Computed values

| Formula | Space group | System | Functional | Remark | Result | experiment |
|---|---|---|---|---|---|---|
| dried a-SiO$_{2}$ with strained, exposed Si atoms and 1.4 free OH groups per nm² | - | C atom (bonded to 2 H and 2 C) of intact adsorbed (3-aminopropyl)triethoxysilane, surface coverage 0.69 nm⁻² | r2SCAN ΔSCF on r2SCAN+rVV10 geometries | not checked against measurements; one small patch, and a learned potential made the glass; the surface is metastable, as it has a lower form | core-level C 1s binding-energy shift (relative to C bonded to 2 H and 2 C in gaseous APTES) 0.86 eV; initial-state part of the C 1s shift (relative to C bonded to 2 H and 2 C in gaseous APTES) 1.60 eV; final-state (screening) part of the C 1s shift (relative to C bonded to 2 H and 2 C in gaseous APTES) -0.74 eV | - |
| gas-phase dissociation Se(NH2)(NEt2)⁺ → Se(NH2) + NEt2⁺ (rearranged) | - | - | ωB97M-V//ωB97X-D3(BJ) | not checked against measurements; the ion is at best metastable | dissociation energy at 0 K -0.26 eV | - |
| amorphous oxide of Ga and Zn in the atomic ratio 2:1 | - | Zn atom (bonded to 4 O; 3.98 Å from the defect) at interstitial H (charge +1; as a hydroxyl; nearest metals Ga at 2.3 Å, Ga at 2.6 Å, Ga at 2.7 Å, Ga at 3.1 Å and Ga at 3.3 Å) | DFT-r2SCAN | not checked against measurements; a learned potential made the glass; includes a lasting rearrangement of the glass; without the cell's charged background, about 0.2 eV higher per unit of positive charge; with the core hole its sign may differ | ΔE$_{B}$(Zn 1s, initial state) with respect to the pristine-film Zn average 0.42 eV; initial-state contribution to the Zn 1s binding energy shift, referenced to the same atom with no defect present 0.15 eV | - |
| amorphous In-Ga-Zn oxide (In:Ga:Zn = 3:2:1) | - | O atom (bonded to 3 Ga; 3.71 Å from the defect) at interstitial H (charge -1; as a hydroxyl; nearest metals Ga at 2.6 Å, Ga at 2.6 Å, In at 2.6 Å, Ga at 2.6 Å and In at 2.7 Å) | HSE06 on r2SCAN geometries | such values missed their lab check; a learned potential made the glass; it may ionize in a larger cell; metals trap two of the electrons, and in HSE06 such forms are almost never as stable as charge +1 | ¹⁷O QCC (C_Q) 6.46 MHz | - |
| non-crystalline Ga$_{2}$O$_{3}$ | - | Ga atom (bonded to 5 O; to 4 O without the defect; 2.31 Å from the defect) at interstitial H (charge +1; as a hydroxyl; nearest metals Ga at 2.3 Å, Ga at 2.6 Å, Ga at 2.7 Å, Ga at 2.7 Å and Ga at 2.9 Å) | DFT-r2SCAN | such values missed their lab check; a learned potential made the glass; the sign means little, as η is near 1 | ⁷¹Ga NMR quadrupolar coupling parameter C_Q 17.1 MHz; quadrupole asymmetry parameter η 0.92 | - |
| the aqueous cleavage of the Si-N bond of SiF2-NH in the ring SiF2NH(SiH2NH) (a cluster model of silicon nitride) by acid hydrolysis with H3O⁺ | - | 3 further explicit waters, etchant at 1 mol/L, direct path with no adduct | DLPNO-CCSD(T)/CBS//B3LYP-D4 plus ωB97M-V/SMD solvation | this method missed its lab check; the change with temperature is unreliable; rough, as its top isn't a saddle; ωB97M-V's Si-N barriers are far below those from measured etch rates | log10 of the Eyring rate constant per bond (s⁻¹) at 80 °C and 1 M etchant 5.6; log10 of the Eyring rate constant per bond (s⁻¹) at 160 °C and 1 M etchant 5.3 | - |
| Si-O bond-breaking step in wet etching of Ti silicate by aqueous OH⁻ (cluster model Si(OH)$_{3}$-OTi(OH)$_{3}$) | - | 3 added explicit waters, c(etchant) = 1 mol/L, along the associative path | ωB97M-V/C-PCM//B3LYP-D4 | this method missed its lab check; the change with temperature is unreliable; the metal has fewer neighbors than in many solids, so may react far more easily than its film; the metal may hold too few waters; forms with a further bridge, which can be much lower, were left out | log10 of the Eyring rate constant per bond (s⁻¹) at 80 °C and 1 M etchant 2.9 | - |
| Ru(acac)2(CO)2 adsorbed on Ru(0001) precovered with 15.7 Zn per nm² | - | 1.59 nm² cell, acac: acetylacetonate | optB88-vdW//rev-vdW-DF2 | the same calculation in rev-vdW-DF2 missed its lab check on clean surfaces | adsorbate binding energy (negative = attractive) -0.68 eV | - |
| CH$_{3}$CH(CH$_{3}$)NH/NiSi(010) (Ni/Si-terminated, axis convention b < a < c) | - | - | rev-vdW-DF2 | this method missed its lab check | formation energy relative to CH$_{4}$(g), NH$_{3}$(g) and H$_{2}$(g) 0.68 eV | - |
| [NbO(HSO$_{4}$)(SO$_{4}$)(H$_{2}$O)$_{3}$](aq) | - | pentagonal bipyramidal, singlet, ligand bound by 3 sulfuryl O, protonated at sulfuryl O; ligand, in any protonation state: sulfate | ωB97M-V/SMD//B3LYP-D4 with no outer waters | - | lowest Wiberg bond order from Nb to the ligand's sulfuryl O 0.27; highest Wiberg bond order from Nb to the ligand's sulfuryl O 0.52; Nb–oxo bond order (Wiberg) 2.00; minimum Nb–water Wiberg bond order 0.39; highest WBI among the Nb–H2O bonds 0.41 | - |
| amorphous oxide of In and Zn in the atomic ratio 1:2 | - | In atom (bonded to 5 O; 3.28 Å from the defect) at an O vacancy (charge +2; the missing O was bonded to 5 Zn; nearest metals Zn at 2.0 Å, Zn at 2.1 Å, Zn at 2.1 Å, Zn at 2.5 Å and Zn at 2.5 Å) | LAK on r2SCAN geometries | such values missed their lab check, which had only other elements; a learned potential made the glass; includes a lasting rearrangement of the glass | ¹¹⁵In nuclear quadrupole coupling constant (C_Q) -173 MHz | - |
| ZrSi2 | Cmcm | C49 structure, axes c < a < b | DFT-PBEsol | - | cell parameter a 3.675 Å; b-axis lattice constant 14.573 Å; length of lattice vector c 3.659 Å | a = 3.698, b = 14.761, c = 3.665 Å (X-ray powder diffraction, on the paper's own axes) |
| short-circuited TaN(111)/Hf$_{0.5}$Zr$_{0.5}$O$_{2}$(001)/TaN(111) capacitor with a polar Pca2_1 film and Ta-terminated electrodes | - | 8 cation planes thick, ordered alloy, rock-salt TaN strained to fit the film, abrupt single-domain model, polarization counted from cubic fluorite, with 1 O added for each outermost cation at its top interface, polarized away from the top interface, planes counted from the interface that the polarization points away from | r2SCAN+rVV10 | not checked against measurements | out-of-plane polar offset Δz(cation–anion) at cation plane 1 0.33 Å; out-of-plane polar offset Δz(cation–anion) at cation plane 2 0.30 Å; out-of-plane polar offset Δz(cation–anion) at cation plane 3 0.32 Å; out-of-plane polar offset Δz(cation–anion) at cation plane 4 0.32 Å; out-of-plane polar offset Δz(cation–anion) at cation plane 5 0.33 Å; out-of-plane polar offset Δz(cation–anion) at cation plane 6 0.33 Å | - |
| amorphous In-Ga-Zn oxide (In:Ga:Zn = 2:1:1) | - | O atom (bonded to 3 In and 1 Ga at 1.82 to 2.53 Å), defect-free, quenched sample 8 | DFT-r2SCAN | such values missed their lab check; a learned potential made the glass | ¹⁷O QCC (C_Q) -4.43 MHz; quadrupole asymmetry parameter η 0.72 | - |
| NiSi$_{2}$ | Fm$\bar{3}$m | substitutional Ca impurity at the Si site | optB86b-vdW on r2SCAN geometries | not checked against measurements | dissolution energy of Ca with elemental bulk Ca and Si as reference states 0.91 eV | - |
| (0001) surface of β-Si$_{3}$N$_{4}$ bearing 6.0 NH$_{2}$ and 6.0 NH per square nanometer | - | band of the bend of NH bonded to two Si (mixed with the torsion of NH2 bonded to Si; the 3rd highest in wavenumber of 3 such; one mode per cell) at the reacting site before the step N-HfCl3* + NH3 → N-HfCl2(NH2)* + HCl (earlier: HfCl4 binds at N-H and loses Cl as HCl), 1.5 nm² surface cell | DFT-PBEsol | not checked against measurements | IR intensity per cell with the field normal to the surface 0.0 km/mol | - |